First-principles data

Cu₄KS₃ in P4/mmm, #123
functional: PBEsol
atomic volume: 16.7 Å³/atom

TiNb₄N₅ in I4/mmm, #139, -0.5% biaxial strain parallel to (100)
functional: SevenNet-l3i5 (machine-learned potential)
ΔE vs. the undeformed cell: 0.501 meV/atom
mean in-plane stress σ_∥ (positive = tensile): -1.460 GPa

cristobalite-like GeSe₂ in I-42d, #122, -1.6% uniaxial strain parallel to [100]
functional: LDA
calculated VBM–CBM gap: 1.22 eV
measured: unstrained GeSe2 (amorphous): optical gap 2.24 eV (298 K, approximate)

CrMoSi₂ in P2₁, #4, +1.6% biaxial strain parallel to (100)
functional: CHGNet 0.3.0 (machine-learned potential)
atomic volume: 13.6 Å³/atom

Ti2CrMoAl12 in P4/mmm
functional: MACE-MPA-0 (machine-learned potential)
atomic volume: 15.0 Å³/atom

Ga₄Ta₂ScYAs₄ in C222, #21, +2% uniaxial strain parallel to [100]
functional: PBEsol
electronic density of states near the Fermi level (within about 0.4 eV): 0.440 states/eV per atom
ΔE vs. the undeformed cell: 3.975 meV/atom
stress along the uniaxial loading direction (positive for tension): 3.493 GPa

AlN in F-43m
functional: LDA
atomic volume: 10.2 Å³/atom
measured: AlN (P63mc): volume 10.43 Å³/atom (diffraction)

InBi₃N₄ in Pm-3m, #221
functional: LAK
electronic density of states near the Fermi level (within about 0.2 eV): 0.142 states/eV per atom
isotropic shear modulus μ (Hill approximation): 72.20 GPa
Young's modulus E in the Hill approximation: 182.1 GPa
C11: 231.9 GPa
C12: 74.23 GPa
C44: 68.08 GPa

L12 Al₃Ti in Pm-3m, #221
functional: r2SCAN
atomic volume: 15.5 Å³/atom

ordered CdSe₀.₅Te₀.₅ in P4/nmm, #129, initial space group P4/nmm
functional: rev-vdW-DF2
atomic volume: 25.7 Å³/atom

cubic NbCsO₃
functional: MACE-MPA-0 (machine-learned potential)
heat of formation: -2.34 eV per atom

Ge₂SbGaTe₅ in P3m1, #156
functional: LDA
heat of formation: -0.12 eV per atom

Co₂RhIr in P3m1, #156
functional: revPBE
⟨v_F⟩: 3.518 10⁵ m/s
spin polarisation near the Fermi level: 2.57 %
maximum spin magnetic moment on a single atom: 1.774 μB

ZnGaAlO₄ in R3m, #160, +1.5% uniaxial strain parallel to [11-20]
functional: PBE
a: 3.146 angstrom
unit cell dimension c: 26.00 angstrom
mass density: 4.995 g/cm3
average nearest-neighbor distance ⟨d_NN⟩: 1.942 angstrom
shortest Al–X distance (X in the first shell): 2.003 angstrom
maximum distance from Al to its first-shell neighbors: 2.073 angstrom

cubic Laves phase Ni₂Sc
functional: PBEsol
atomic volume: 13.2 Å³/atom
measured: volume 13.84 Å³/atom (diffraction)

Sc4In3YN8 in Pm, +1.6% biaxial strain in the (001) plane, other dimensions held
functional: HSE06
calculated lowest direct band-gap energy E_dir: 2.151 eV

FeGeSSe in Pmc2₁, #26
functional: revPBE
remark: not the ground state; doubtful: it includes the strain energy of another functional's geometry
heat of formation: 0.03 eV per atom

cubic perovskite HgCsF₃ in Pm-3m, #221
functional: PET-MAD-S 1.6 (machine-learned potential)
atomic volume: 19.3 Å³/atom
measured: volume 19.09 Å³/atom (diffraction)

Nb₂ScAgO₇ in I-4m2, #119, at p = 2.5 GPa
functional: PBEsol
a: 3.804 angstrom
unit cell dimension c: 20.47 angstrom
mass density: 5.052 g/cm3
average nearest-neighbor distance ⟨d_NN⟩: 1.991 angstrom
mean distance d_avg of the 12 nearest atoms from the Sc site: 2.557 angstrom

Sn2SeS3, sheet, +3% biaxial strain in its plane
functional: PBE
lowest zone-center optical phonon frequency (negative if imaginary): 65.09 cm^-1

NiCoO₄, free-standing 2D crystal
functional: LDA
electronic density of states near the Fermi level (within about 0.2 eV): 0.489 states/eV per atom
spin polarisation near the Fermi level: -75.49 %
maximum spin magnetic moment on a single atom: 0.714 μB

Te2SeO9 in P-3m1, at 12 GPa
functional: PBE
calculated VBM–CBM gap: 0.00 eV

TiTaN₂ in P-6m2, #187
functional: BLYP
calculated VBM–CBM gap: 0.00 eV

zinc-blende GeC in F-43m, #216
functional: GW (G0W0@PBEsol)
calculated VBM–CBM gap: 2.30 eV